First-principles data

According to PBEsol, Ni₄AgCuSn₂ [R3̄m, #166] (+2.25% uniaxial strain along [0001], other dimensions held) has a calculated E_g of 0.00 eV.

According to PBE+D3(BJ), TaIrS₄ [Pmn2₁, #31] (-0.8% biaxial strain in the (001) plane) has a calculated E_g of 0.21 eV.

According to PBEsol, Sc₃GaAl₂N₆ [Amm2, #38] has a volume per atom of 11.7 Å³ per atom.

According to HSE06, a 2D sheet of InCr₃O₄Cl₄ has a calculated E_g of 3.65 eV.

According to r²SCAN, CsRe₂P₂ [I4/mmm, #139] (on the lattice of CsMn2P2) has a lowest zone-center optical phonon frequency (negative if imaginary) of 73.88 1/cm.

At the rev-vdW-DF2 level, ScB₂N₃ [C2/m, #12] (on the lattice of AlB2N3) (remark: doubtful: the cells may differ in a second way, such as a distortion that only some of them made, so their differences needn't come from the stated change) shows a direction-averaged hole mass m_h (harmonic mean) of 2.020 m_0.

At the BLYP level, Ag₂CoAl [P3m1, #156] (at 2.5 GPa) shows a net magnetization of 0.27 μB per atom.

Experimentally, BP (F-43m) has a Poisson's ratio of 0.19, a Knoop hardness of 32 GPa and a Debye temperature of 985 K. At the PET-MAD-S 1.6 (machine-learned potential) level, wurtzite BP shows a single-crystal elastic constant C44 of 133.6 GPa, a ν (Hill average) of 0.142, an empirical Vickers hardness estimate of 23.90 GPa, a longitudinal acoustic velocity (polycrystalline average) of 11.32 km s⁻¹, a S-wave velocity of the polycrystalline material of 7.311 km s⁻¹ and an elastic-constant Debye temperature T_D of 1052 K.

At the RPBE level, CuSn [P6/mmm] shows a density of electronic states g(E) within roughly 0.2 eV on either side of the Fermi level of 0.430 states/eV per atom.

Experiment gives WS2 (P63/mmc) a highest zone-centre phonon of 438 cm⁻¹ (at 300 K, by infrared reflectance, on a pressed pellet). At the GFN1-xTB (tight binding) level, 2H-WS2 [P63/mmc] (remark: without LO-TO splitting) shows an ω_max(Γ) of 450 1/cm.

At the r2SCANh level, Cs2MnTe2 [Ibam] shows a calculated E_g of 2.78 eV.

According to optB86b-vdW, In₃AlN₄ [Pm, #6] has a direction-averaged hole mass m_h (harmonic mean) of 0.182 m_0.